## PbSiF6 (R-3m)
r2SCAN results
density: 6.01 g/cm³
energy above competing phases: -54 meV/atom
cohesive energy: 4.75 eV/atom

## KBaBi (P63/mmc)
r2SCAN+rVV10 results
bulk modulus: 23 GPa

## Na3Mn2Sn2 (P6/mmm)
r2SCAN results
energy of formation: 0.32 eV/atom

## CaPoF6 (P42/m)
HSE06 results
computed band gap: 6.33 eV

## CsCoO2 (P212121)
PBE+U results
largest atomic moment: 2.55 μB
magnetisation: 0.00 T
lead of parallel spins over the best other order: -311 meV per magnetic atom
experiment: CsCoO2 (Cmce): ordered moment = 2.628 μB (for Co, 300 K, neutron powder diffraction)

## K2NiF4-type Cs2CdCl4
PBE results
density: 3.49 g/cm³
energy above competing phases: -8 meV/atom
cohesive energy: 2.81 eV/atom

## BaSm2CoO5 (Immm)
PBE results
energy of formation: -2.63 eV/atom

## La2MgNi2 (P4/mbm)
r2SCAN results
energy of formation: -0.25 eV/atom